- KScW2O8 (C2/c): DFT-r2SCAN magnetization M 0.0 Bohr magnetons per atom
- Na2PtBe (P6_3/mmc): r²SCAN+rVV10 magnetization M 0.0 Bohr magnetons per atom
- Ca5Ru9Si4 (R-3m): DFT-r2SCAN magnetization M 0.1 Bohr magnetons per atom
- Li3NbSeS3 (I-43m): HSEsol magnetization M 0.0 Bohr magnetons per atom
- V2Mn (I4/mmm): DFT-r2SCAN (remark: the magnetic order is undecided) magnetization M 0.0 Bohr magnetons per atom
- CsCuHg2Te3 (P4_2/mmc): r²SCAN+rVV10 magnetization M 0.0 Bohr magnetons per atom
- Lu6NiIn2 (Immm): DFT-r2SCAN magnetization M 0.0 Bohr magnetons per atom
- NiC4N4H4 (C2/m): r²SCAN+rVV10 magnetization M 0.0 Bohr magnetons per atom
- Rb2NaRhF6 (Fm-3m): DFT-PBE magnetization M 0.0 Bohr magnetons per atom
- RbAgS (P-6m2): r²SCAN+rVV10 magnetization M 0.0 Bohr magnetons per atom
- CsBa2ZrS4F (I4/mcm): DFT-r2SCAN magnetization M 0.0 Bohr magnetons per atom
- LiCdP (P6_3mc): r²SCAN+rVV10 magnetization M 0.0 Bohr magnetons per atom
- Sc3TiCu2Si3 (Amm2): DFT-r2SCAN magnetization M 0.3 Bohr magnetons per atom
- BiO2 (C2/c): r²SCAN+D4 magnetization M 0.0 Bohr magnetons per atom
- CsNbTe3 (P6_3mc): DFT-r2SCAN magnetization M 0.0 Bohr magnetons per atom
- Lu2Pt6B (Fm-3m): DFT-r2SCAN magnetization M 0.0 Bohr magnetons per atom
- BaLu2ThO6 (Pmn2_1): DFT-HSE06 magnetization M 0.0 Bohr magnetons per atom
- MnFe4Si3 (Cmcm): DFT-r2SCAN (remark: the magnetic order is undecided) magnetization M 0.0 Bohr magnetons per atom; vs observed: MnFe4Si3 (alloy, P63/mcm): saturation moment per atom 0.9523 μB (20 K, vibrating-sample magnetometry)
- CsCl-type ScAg: DFT-PBE magnetization M 0.0 Bohr magnetons per atom
- LiNiCrF6 (R3): DFT-r2SCAN magnetization M 0.0 Bohr magnetons per atom
- Ca2BeF6 (C2/c): DFT-PBE magnetization M 0.0 Bohr magnetons per atom
- layered perovskite Li2La2Ti3O10: DFT-PBEsol magnetization M 0.0 Bohr magnetons per atom
- Dy3MgC (Pm-3m): r²SCAN+rVV10 (remark: 4f moments left out) magnetization M 0.2 Bohr magnetons per atom
- Lu2ZnO4 (Fd-3m): DFT-r2SCAN magnetization M 0.0 Bohr magnetons per atom